[GW (G₀W₀@PBE)] wurtzite boron arsenide (P6_3mc): calculated direct band gap = 2.845 eV [experiment: BAs (zinc blende, F-43m): smallest direct gap = 4.12 eV (300 K, spectroscopic ellipsometry)]
[PBE] ScCo4Si (P-6m2), biaxially strained by +1.2% in the (0001) plane: density of electronic states g(E) within roughly 0.2 eV on either side of the Fermi level = 1.136 states/eV per atom, spin polarization around the Fermi energy = -61.32 %, max. atomic spin moment m_s = 1.480 μB, strain-induced change in total energy = 2.485 meV/atom, average in-plane normal stress (+ tensile, − compressive) = 2.994 GPa
[r2SCAN+rVV10] FeCoB2 (P2_1/m), +3% uniaxial deformation along [100] (remark: doubtful): magnetization M = 0.28 μB per atom
[PBE] Mg10RhNi3 (P6_3/mmc): cell volume per atom = 18.0 A^3/atom
[BLYP] BaZn2PAs (P4mm): density of electronic states g(E) within roughly 0.2 eV on either side of the Fermi level = 0.041 states/eV per atom
[r2SCAN] antiperovskite La3InN, biaxially strained by -2% in the (001) plane (remark: without LO-TO splitting): ω_max(Γ) = 327 1/cm
[PBEsol] Sr4PtO6 (R-3c), +1% uniaxial deformation along [1-100] (remark: doubtful): m_h* (harmonic average over directions) = 1.451 m0
[PBEsol] Pb2ZrTiO6 (PZT 50/50) (R3m), -3% uniaxial deformation along [0001]: unit-cell edge length a = 5.749 Å, c-axis length = 13.74 Å, ρ_calc = 8.226 g/cc, average nearest-neighbor distance = 2.060 Å, d_min(Pb–first shell) = 2.454 Å, longest Pb–neighbour distance in the first coordination sphere = 2.509 Å